Ta2CN (No. 187), 3:3 superlattice by PBE -> near-Fermi-level density of states (DOS, window half-width ≈ 0.4 eV) 0.483 states/eV per atom
rhombohedral sodium niobium oxide (No. 161) by PET-OMat-S (machine-learned potential) -> volume 13 A^3/atom; vs measured: volume 11.93 Å³/atom (84 K, diffraction)
MgSc2O4 (No. 139) by PBEsol -> direction-averaged hole mass m_h (harmonic mean) 1.055 m_e
MnP-type PdGe (Pnma) by vdW-DF-cx -> formation enthalpy -0.5 eV per atom
zirconium(IV) sulfide, two-dimensional (2D) nanosheet, 180°-twisted bilayer, S-on-S stacking by rev-vdW-DF2 -> electron affinity χ 5.6 eV
OsAsP (P21212), 2 + 2 superlattice by PBEsol -> density 10.40 g/cc, average nearest-neighbor distance ⟨d_NN⟩ 2.367 angstrom, unit cell dimension a 5.259 angstrom, lattice constant b 6.051 angstrom, c lattice constant 5.942 angstrom, mean P–neighbor distance (4 nearest neighbors) 2.385 angstrom
VNbN2 (No. 187) by PET-OMat-S (machine-learned potential) -> formation enthalpy -1.1 eV per atom
ordered In0.25Ga0.5Al0.25As0.5P0.5 (No. 6), 3:3 superlattice by PBEsol -> volume 23 A^3/atom
Hf6AlSn (No. 200) by PET-OMat-S (machine-learned potential) -> isotropic Poisson ratio (VRH) 0.309, polycrystalline longitudinal sound velocity 3.755 km/s, isotropic aggregate V_S 1.972 km/s, Debye characteristic temperature from elastic data 237.1 K
Fe2Co3Pt3 (No. 115) by SevenNet-l3i5 (machine-learned potential) -> volume 13 A^3/atom
ordered PbHf0.5Zr0.5O3 (No. 99), 1:1 superlattice by r2SCAN -> electron effective mass m* 0.33 m_e
TiSnO4 (No. 65), 1:1 superlattice by RPBE -> G_H 92.97 GPa, modulus of elasticity (Hill average) 236.7 GPa, isotropic Poisson ratio (VRH) 0.273, polycrystalline longitudinal sound velocity 7.457 km/s, isotropic aggregate V_S 4.169 km/s, Debye characteristic temperature from elastic data 604.7 K
BiInSeTe2, two-dimensional (2D) nanosheet, 2L, parallel, top-layer Te over bottom-layer Se by PET-OMAD-S+D3(BJ) (machine-learned potential) -> interlayer binding energy of the bilayer 0.710 J m-2
Ge2SnSiO8 (P1), 1 + 1 superlattice by PBEsol -> mean Sn–neighbor distance (4 nearest neighbors) 1.950 angstrom
Sb2Se2Te, two-dimensional (2D) nanosheet, 2L, parallel, top-layer Se over bottom-layer Te by PBE+D3(BJ) -> ionization energy 5.1 eV
ordered NiGe0.5Si0.5 (No. 11) by LDA (remark: doubtful: it includes the strain energy of another functional's geometry) -> formation enthalpy -0.5 eV per atom